Computed values

r2SCAN gives AgNa2YCl6 [R3] (constrained to the KNa2YCl6 lattice) a lowest zone-centre optic mode frequency (negative when imaginary) of 20.92 cm-1, a relative permittivity ε_r (electronic contribution, averaged over directions) of 2.636, a directionally averaged long-wavelength refractive index of 1.623 and a birefringence (n_e − n_o) of -0.103.
r2SCAN gives TiTe2 [P6_3mc] an average DOS within approximately ±0.2 eV of the Fermi level of 0.435 states/eV per atom.
PBEsol+SOC predicts that MnIr2 [Cmmm] (under uniaxial strain of +3.6% in the [010] direction) has a net magnetization of 0.84 μB/atom.
r2SCAN gives La4Se3SF4 [Fmm2] a calculated band gap of 1.80 eV. As measured, LaFS0.25Se0.75 (alloy, P4/nmm) has a band gap of 2.28 eV (diffuse reflectance).
r2SCAN+D3(BJ) predicts that orthorhombic CuGeO3 ((001) plane strained biaxially by -1%) (remark: not the ground state) has a lowest zone-centre optic mode frequency (negative when imaginary) of 58.33 cm-1.
HISS predicts that ordered Ga0.5Al0.5N [P2/m] has a calculated band gap of 3.81 eV.
r2SCAN gives Zr4Ti4Si3Ge [I4mm] a density of 5.561 g/cm^3, a mean NN distance of 2.716 Å, a cell length a of 5.385 Å, a unit-cell edge length c of 14.69 Å, a mean interatomic distance between silicon and its 9 nearest neighbouring atoms of 2.744 Å and a mean interatomic distance between germanium and its 9 nearest neighbouring atoms of 2.760 Å.
PBEsol predicts that CaCuTeF [P4/nmm] ((001) plane strained biaxially by +1.5%) has a total energy per atom referenced to zero strain of 2.203 meV atom⁻¹ and a direction-averaged in-plane stress σ_ip (positive for tension) of 1.350 GPa.
MS-B86bl predicts that Zr7In [Fm-3m] has an average DOS within approximately ±0.2 eV of the Fermi level of 1.319 states/eV per atom.
r2SCAN gives VPt3 [Pm-3m] (-1% uniaxial strain along [111]) a cell length a of 3.892 Å, a density of 17.92 g/cm^3, a mean NN distance of 2.741 Å, a minimum distance from Pt to its nearest neighbors of 2.741 Å, a longest Pt–neighbour distance in the first coordination sphere of 2.764 Å and a mean ε_trans of 0.269 %. As measured, unstrained VPt3 (Pm-3m) has a = 3.87 Å (diffraction).
HSE06 predicts that BaScCuTe3 [Cmcm] has a calculated direct band gap of 1.292 eV.
HSE06 predicts that CsIn4I5 [I4/m] has a calculated direct band gap of 2.523 eV.
PBEsol gives Ru5Cu [P-6m2] a lowest zone-centre optic mode frequency (negative when imaginary) of 77.94 cm-1, an ab-plane electron-phonon resistivity at 300 K of 9.383 μΩ cm, a phonon-limited resistivity along the c axis at 300 K of 20.08 μΩ cm, an EPC constant λ of 0.442 and an electron MFP at 300 K of 5.971 nm.
LDA gives Ge4C [R3m] ((0001) plane strained biaxially by +2%) an average DOS within approximately ±0.2 eV of the Fermi level of 0.095 states/eV per atom.
PET-OMAD-S (machine-learned potential) gives Hg3Se2Te [P3m1] a single-crystal elastic constant C44 of 10.51 GPa, a Hill-averaged Poisson ratio of 0.375, an isotropic aggregate V_P of 2.795 km s⁻¹, a polycrystalline transverse sound velocity of 1.250 km s⁻¹ and a Debye temperature from elastic constants of 134.1 K.
PET-OMAD-S (machine-learned potential) predicts that HfO2 [Pca2_1] ((100) plane strained biaxially by +1%) has a mean phonon thermal conductivity κ_ph at a temperature of 300 K of 9.145 W/m·K and an isotropic average of the lattice thermal conductivity tensor at 300 K in the absence of isotopic disorder of 9.169 W/m·K. As measured, unstrained HfO2 (monoclinic, P21/c) has a thermal conductivity of 1.14 W/(m K).
PET-OMat-S (machine-learned potential) predicts that fluorite-type LuH2 [Fm-3m] has a ΔH_f of -0.70 eV atom⁻¹. When it is measured, the formation enthalpy is -49.5 kcal/mol (from dissociation pressures).
LDA gives Ti4SiO [P2/m] a V/N of 13.4 Å^3/atom.
PBEsol gives Mg2PdAg [P4/mmm] a bulk modulus K of 86 GPa.
r2SCAN predicts that LiMoOsIn [F-43m] has a lowest zone-centre optic mode frequency (negative when imaginary) of 150.2 cm-1.
LDA gives rutile RuO2 ((110) plane strained biaxially by +3%) an average DOS within approximately ±0.2 eV of the Fermi level of 0.626 states/eV per atom, a total energy per atom referenced to zero strain of 38.56 meV atom⁻¹ and a direction-averaged in-plane stress σ_ip (positive for tension) of 19.68 GPa.
r2SCAN predicts that CaO ((111) plane strained biaxially by +0.8%) (remark: without LO-TO splitting) has a highest optical phonon frequency at Γ of 276 cm-1. As measured, unstrained CaO (Fm-3m) has a highest zone-centre phonon of 311 cm⁻¹.
HSE06 predicts that GaPS2TeSe [P1] has a calculated direct band gap of 2.557 eV.
OFR2 gives α-AgAlO2 ((0001) plane strained biaxially by +0.8%) a calculated direct band gap of 2.989 eV.